With rVV10, we obtain for orthorhombic intermetallic Al₂Cu [Immm, #71] a volume per atom of 14.7 A^3/atom. Measurements on Al2Cu (I4/mcm) find a volume of 14.96 Å³/atom (diffraction).
Calculations on anatase (TiO₂) with revTPSS yield a volume per atom of 11.6 A^3/atom. Experiment gives it a volume of 11.36 Å³/atom (diffraction).
With r²SCAN, we obtain for half-Heusler GaLiSi a volume per atom of 16.7 A^3/atom. In the lab, it shows a volume of 18.83 Å³/atom (diffraction).
With PBEsol, we obtain for fluorite-type Sn₂Pt a volume per atom of 22.4 A^3/atom. Measurements on it find a volume of 22.25 Å³/atom (diffraction).
With LDA, we obtain for tetragonal Sr₂H₂BrCl [P4mm, #99] a volume per atom of 19.0 A^3/atom.
Calculations on rhombohedral RbYS₂ (rubidium yttrium sulfide) [R3̄m, #166] with PBEsol yield a volume per atom of 26.4 A^3/atom. In experiments on RbYS2 (R-3m), the volume is 26.95 Å³/atom (302 K, diffraction).
With PET-OMAD-S (machine-learned potential), we obtain for tetragonal Ca₂SrNSb [P4/mmm, #123] a volume per atom of 23.8 A^3/atom.
Calculations on tetragonal Hf₂CN [P4/mmm, #123] with PET-OMAD-S (machine-learned potential) yield a volume per atom of 11.8 A^3/atom.
Calculations on Nb2CSn MAX phase [P63/mmc] with PBEsol yield a volume per atom of 15.5 A^3/atom.
With r²SCAN, we obtain for hcp Ti (under 3 GPa pressure) a volume per atom of 16.9 A^3/atom. Experiment gives Ti (P63/mmc) at ambient pressure a volume of 17.66 Å³/atom (diffraction).
With PET-OMAD-S (machine-learned potential), we obtain for tetragonal Ge₃Si [P4̄m2, #115] a volume per atom of 22.0 A^3/atom.
With LDA, we obtain for LaRu2Si2 [I4/mmm] a volume per atom of 17.1 A^3/atom.